1. Hf2TiNbN4 [Pmmm]: revTPSS density of states within about 0.2 eV of the Fermi energy 0.381 states/eV per atom
2. Ta2NbN3 [Pmc21], +1% biaxial strain in the (100) plane: GGA-PBE cell length a 2.910 Å, b 9.153 Å, cell parameter along the c axis 5.287 Å, mass per unit volume 11.72 g/cm3, average nearest-neighbor distance 2.099 Å, min. N–1NN distance 2.048 Å
3. RhCo [R-3m], +2% uniaxial strain along [1-100], other dimensions held: GGA-PBEsol total magnetic moment per atom 1.08 Bohr magnetons per atom
4. triclinic Mn4Al11, +1.2% biaxial strain in the (100) plane: PET-OMat-S (machine-learned potential) V/N 14.2 Å³/atom [measured: unstrained Mn4Al11 (P-1): volume 14.45 Å³/atom (diffraction)]
5. α-quartz GeO2 [P3221]: PBE0@PBE calculated energy band gap 6.07 eV [measured: band gap 6.6 eV (hexagonal, quartz type)]
6. Li2TaAsO6 [R3], on the lattice of Li2TaNbO6: vdW-DF CBM effective mass 0.64 m0
7. ordered In0.75Ga0.25Te0.25Se0.75 [P3m1]: PBE+D3(BJ) heat of formation -0.43 eV per atom
8. YScAlN3 [C2/c]: PET-MAD-S 1.6 (machine-learned potential) heat of formation -1.69 eV per atom
9. rhombohedral Bi2Se3, +3% biaxial strain in the (0001) plane: DFT-LDA ΔE vs. the undeformed cell 13.41 meV per atom, direction-averaged in-plane stress σ_ip (positive for tension) 2.549 GPa
10. ZrVC2 [P4/mmm]: SevenNet-l3i5 (machine-learned potential) elastic stiffness c44 120.3 GPa, ν_H 0.229, aggregate compressional wave velocity V_P 8.484 km s⁻¹, transverse acoustic velocity v_T in polycrystalline form 5.029 km s⁻¹, θ_D from the mean sound velocity 739.4 K
11. α-Si3N4: MACE-MPA-0 (machine-learned potential) elastic stiffness c44 124.3 GPa
12. CaMgMn2Bi4 [Pmm2]: GGA-PBEsol total magnetic moment per atom 0.00 Bohr magnetons per atom